1. RuCuC5N6O (I4mm, tetragonal): PBEsol+U largest spin moment on one atom 0.726 μB
2. Na2NiCl5 (I4mm): DFT-LDA (remark: doubtful: it relaxed to a cell whose proportions differ from the given one's by over 8%) largest spin moment on one atom 0.595 μB
3. Gd3AsO7 (C2221, orthorhombic): HSE06 hybrid DFT largest spin moment on one atom 6.841 μB
4. Ba2LaCoO6 (Fm-3m, cubic): HSE06 hybrid DFT largest spin moment on one atom 1.730 μB
5. TiMnCrO6 (P312), +3.6% shear strain between [0001] and [1-100]: TASK (remark: not the ground state) largest spin moment on one atom 3.068 μB
6. ScVO3 (Pnma), +1% uniaxial strain along [010]: DFT (PBEsol) largest spin moment on one atom 1.509 μB, energy relative to the unstrained cell 0.575 meV/atom, uniaxial stress, positive in tension 1.819 GPa
7. H2V2O5 (C2/m), +2.4% biaxial strain in the (001) plane: r2SCAN meta-GGA largest spin moment on one atom 1.061 μB, energy relative to the unstrained cell 4.990 meV/atom, mean in-plane stress, positive in tension 4.147 GPa
8. LiLa2FeO6 (R-3), -3% biaxial strain in the (11-20) plane: HSEsol (remark: not the ground state) largest spin moment on one atom 2.648 μB
9. Rb4RuO4 (C2/m, monoclinic): r2SCAN meta-GGA largest spin moment on one atom 1.322 μB
10. C6H14Cl4CoAs2 (P21/c, monoclinic): r²SCAN+rVV10 largest spin moment on one atom 2.531 μB
11. LiLa2RuO6 (P21/c, monoclinic), +2% uniaxial strain along [100]: r2SCAN meta-GGA largest spin moment on one atom 2.020 μB, energy relative to the unstrained cell 2.194 meV/atom, uniaxial stress, positive in tension 3.057 GPa [experimental value: unstrained LiLa2RuO6 (P21/c): ordered moment = 2.2 μB (powder, for Ru, neutron diffraction)]
12. CrAuSe4 (P2/m), spins up-up-down: HSE06 hybrid DFT largest spin moment on one atom 3.073 μB
13. Ca2MnSe3 (Cmcm, orthorhombic), spins ferromagnetic: DFT (PBEsol) largest spin moment on one atom 3.959 μB
14. CsCuIrCl6 (P312, trigonal): HSE06 hybrid DFT largest spin moment on one atom 0.553 μB
15. osmium(IV) chloride (Cmmm, orthorhombic): DFT-LDA largest spin moment on one atom 1.126 μB
16. BaRuF6 (R-3m, rhombohedral): vdW-DF largest spin moment on one atom 1.463 μB